When HfNbRuZn in I4/mmm (+2.25% [001]/[110] shear strain) is calculated with MACE-MPA-0 (machine-learned potential) (remark: doubtful: it relaxed to a cell whose proportions differ from the given one's by over 8%; without LO-TO splitting), the highest zone-center phonon frequency is 200 cm-1. When B6NP5 in P3m1 is calculated with hybrid DFT (HSE06), the formation energy is -0.4 eV/atom. We ran PBEsol+SOC on Mg2IrPtCu4 in I4/mmm and found that its density of states within about 0.2 eV of the Fermi level is 0.339 states/eV per atom. We ran DFT (PBEsol) on Na2ClI in I-42d and found that its mean electron effective mass is 0.39 m_e. We ran hybrid DFT (HSE06) on ThTlInF6 in P-6 (+3% biaxial strain in the (0001) plane, other dimensions held) and found that its calculated band gap is 3.6 eV. When Fr2K6Te3Se in Fmm2 is calculated with DFT (r2SCAN), the volume is 48 Å³/atom. When BaPtAl6 in P4/mmm is calculated with BLYP (remark: doubtful: it includes the strain energy of another functional's geometry), the formation energy is -0.6 eV/atom. We ran PET-OMAD-S (machine-learned potential) on In2Ga2NP2As in Pmm2 and found that its highest zone-centre vibration of the computed cell is 492.1 cm⁻¹ and its energy of mixing from In4NP2As and Ga4NP2As in the Pmm2 structure is 41.62 meV/atom. When MgCd4S2Se3 in Imm2 is calculated with TM, the mean electron effective mass is 0.13 m_e. In the lab, ScSb (Fm-3m) shows a volume of 25.05 Å³/atom (diffraction). When ScSb in P63/mmc is calculated with PET-OMat-S (machine-learned potential), the volume is 26 Å³/atom. In the lab, LiH3N3C3O3Cl (R3m) shows a volume of 11.57 Å³/atom (298 K, diffraction). We ran OFR2 on LiH3N3C3O3Cl in R3m and found that its volume is 11 Å³/atom. When SO2 in Aea2 is calculated with PBEsol+D3(BJ), the lowest optical phonon at the zone centre (negative if imaginary) is 61.45 cm⁻¹. When Rb2TiCl4Br2 in I4/mmm (+2.4% equibiaxial strain in (001)) is calculated with PET-OMat-S+D3(BJ) (machine-learned potential) (remark: without LO-TO splitting), the highest zone-center phonon frequency is 318 cm-1. When CaAg2Ge2 in I4/mmm (on the lattice of CaNi2Ge2) is calculated with LAK, the density of states within about 0.2 eV of the Fermi level is 0.231 states/eV per atom. We ran hybrid DFT (HSE06) on Sc2GaAlN4 in P4/mmm (-2.4% equibiaxial strain in (001)) and found that its lattice constant a is 2.994 Å, its lattice constant c is 8.872 Å, its density is 5.065 g/cm³, its mean distance to the nearest neighbour is 2.118 Å, its shortest distance from N to its first shell of neighbours is 2.117 Å and its longest distance from N to its first shell of neighbours is 2.294 Å. We ran EAM (force field) on WPd3 in I4/mmm (under 2.5 GPa pressure) and found that its volume is 16 Å³/atom. We ran DFT (LDA) on Ba4GeP in P4/mmm and found that its formation energy is -0.7 eV/atom. When AlPS3Se in P1 is calculated with MS-PBEl (remark: doubtful), the hole mass (harmonic mean over directions) is 1.347 m_e. When Y2Se2Te in P-3m1 is calculated with MACE-MPA-0 (machine-learned potential) (remark: without LO-TO splitting), the highest zone-center phonon frequency is 183 cm-1. We ran LDA (VWN) on NbSnS4 in P2/m and found that its density of states within about 0.4 eV of the Fermi level is 0.367 states/eV per atom. When Hg4SnPb3S4 in P3m1 is calculated with PET-OMAD-S (machine-learned potential), the volume is 26 Å³/atom. When WCr5 in Cmmm is calculated with DFT (LDA) (remark: doubtful: the run may have ended in a false, metastable or unconverged electronic or spin state), the density of states within about 0.4 eV of the Fermi level is 0.924 states/eV per atom and the largest spin moment on one atom is 0.001 μB. We ran DFT (PBEsol) on γ′-TiNi3 (remark: doubtful: the average over energy may be far from the value at the Fermi level itself, and can even change the other way) and found that its density of states within about 0.2 eV of the Fermi level is 0.493 states/eV per atom and its mean Fermi velocity is 1.906 10⁵ m/s. When ZrTaIr6 in P4/mmm is calculated with DFT (r2SCAN), the calculated band gap is 0.0 eV. We ran DFT (r2SCAN) on ScInAl2N4 in C2/m (under biaxial strain of +2% in the (001) plane, other dimensions fixed) and found that its energy relative to the unstrained cell is 12.94 meV/atom and its mean in-plane stress, positive in tension is 10.12 GPa. When Sc8CoIr in P-1 is calculated with DFT (PBEsol), the longitudinal speed of sound in a polycrystal is 4.600 km/s, the transverse speed of sound in a polycrystal is 2.356 km/s and the elastic Debye temperature is 287.5 K. We ran DFT (LDA) on WC-type ZrS in P-6m2 (-2% biaxial strain in the (10-10) plane) (remark: without LO-TO splitting) and found that its highest zone-center phonon frequency is 358 cm-1. We ran PET-OMat-S (machine-learned potential) on ScTiCo4 in F-43m and found that its longitudinal speed of sound in a polycrystal is 5.436 km/s, its transverse speed of sound in a polycrystal is 3.006 km/s and its elastic Debye temperature is 425.4 K. We ran AM05 on Rb2WOCl5 in I4mm and found that its density of states within about 0.2 eV of the Fermi level is 0.441 states/eV per atom. Experiment gives unstrained InAs (F-43m) a volume of 27.79 Å³/atom (diffraction). When wurtzite InAs (-1% strain applied along the [11-20] axis) is calculated with GFN1-xTB (tight binding), the volume is 28 Å³/atom. Measurements on unstrained ZrSi2 (Cmcm) find a band gap of 0 eV (metallic, no gap). We ran hybrid DFT (HSE06) on ZrSi2 in Cmcm (-1% biaxial strain in the (001) plane) and found that its calculated band gap is 0.0 eV. When CoRh in Amm2 is calculated with DFT (r2SCAN) (remark: doubtful), the lowest optical phonon at the zone centre (negative if imaginary) is 138.6 cm⁻¹.